## ordered Mg0.5Zn0.5O(11-20) [R3m, rhombohedral], 6.5 Å slab
DFT (PBE) results
electron affinity: 3.59 eV

## BiSbI6 [R3, rhombohedral], two-dimensional structure, 3-layer stack
HSE06@PBE results
electron affinity: 3.71 eV

## Mg2ZnO3(010) [Immm, orthorhombic], 8.5 Å slab
DFT-LDA results
electron affinity: 2.92 eV

## ordered In0.2Ga0.8Sb(11-20) [R3m, rhombohedral], 8.8 Å slab
DFT (PBEsol) results
electron affinity: 4.03 eV

## Sn3PtSe8 [C2/m, monoclinic], two-dimensional structure, 1 ML
rev-vdW-DF2 results
electron affinity: 5.10 eV

## wurtzite cadmium telluride(10-10), 4.0 Å slab
r²SCAN+rVV10 results
electron affinity: 3.54 eV
lab value: CdTe (F-43m): electron affinity = 4.28 eV

## 2H-SnS2 [P-3m1], sheet, 1 layer
r²SCAN+D3(BJ) results
electron affinity: 5.12 eV
lab value: SnS2 (P-3m1): electron affinity = 4.16 eV (single crystal, 300 K, slight surface contamination, possible band bending, XPS and IPES)

## VMoO5 (vanadyl molybdate) [P4/n, tetragonal], two-dimensional structure, 2-layer stack
r²SCAN+rVV10 results
electron affinity: 5.76 eV

## InN (indium nitride), (11-20) surface, 5.3 Å slab
PW91 results
electron affinity: 4.83 eV
lab value: InN (P63mc): electron affinity = 5.8 eV

## TiGeO4(100) [Imm2, orthorhombic], 7.4 Å slab
DFT (PBEsol) results
electron affinity: 4.26 eV

## Ge5Si [Imm2], (100) surface, 8.0 Å film, hydrogen-capped
DFT (PBEsol) results
electron affinity: 3.37 eV

## ordered InP0.8As0.2(11-20) [R3m, rhombohedral], 8.5 Å slab
DFT (PBEsol) results
electron affinity: 4.10 eV

## PbCdSSe [P3m1], (11-20) surface, 8.1 Å film
HSE06@PBE results
electron affinity: 3.76 eV

## Sn2GeSe6, neutral Sn vacancy in a sheet, 27-atom cell
HSEsol results
remark: doubtful
electron affinity: 4.89 eV

## ordered HgS0.5Se0.5(010) [Cm, monoclinic], 10.6 Å slab
DFT (PBE) results
electron affinity: 4.67 eV

## NaBaBi(10-10) [P-62m, hexagonal], 14.8 Å slab
HSE06@PBE results
electron affinity: 2.19 eV

## Bi2O3 [P-421c], (001) surface, 8.3 Å film
r²SCAN+rVV10 results
electron affinity: 4.38 eV

## monoclinic KO3Cl(010), 8.4 Å slab
DFT-LDA results
electron affinity: 2.09 eV

## Pb4SnS3Te2(010) [I4mm, tetragonal], 6.2 Å slab
r2SCAN meta-GGA results
electron affinity: 3.04 eV

## Bi2Sb2S3Te3, sheet
DFT (PBE) results
electron affinity: 4.76 eV

## CsAuO(100) [Cmcm, orthorhombic], 11.6 Å slab
HSE06@PBE results
electron affinity: 1.36 eV

## Hg2ZnTe3(010) [Imm2, orthorhombic], 13.8 Å slab
HSE06 hybrid DFT results
electron affinity: 4.12 eV

## InAl2P2As(100) [Imm2, orthorhombic], 4.0 Å slab
DFT (PBE) results
electron affinity: 3.81 eV

## ZrSSe [C2/m], sheet, 1 layer
HSE06@PBE results
electron affinity: 4.83 eV